Calculated properties

1. AgMnO$_8$P$_2$ in C2/m, No. 12: r²SCAN+U magnetization M 0.00 μ_B/atom
2. cobalt tetrafluoride (CoF$_4$) in R$\bar{3}$, No. 148: r²SCAN+U magnetization M 0.60 μ_B/atom
3. CuGeMn in P4/nmm, No. 129: DFT (r2SCAN) volume 14.4 Å³ per atom
4. vanadium(V) oxide (V$_2$O$_5$) in Fdd2, No. 43: r²SCAN+rVV10 volume 16.0 Å³ per atom [expt.: V2O5 (Pmmn): volume = 12.91 Å³/atom (diffraction)]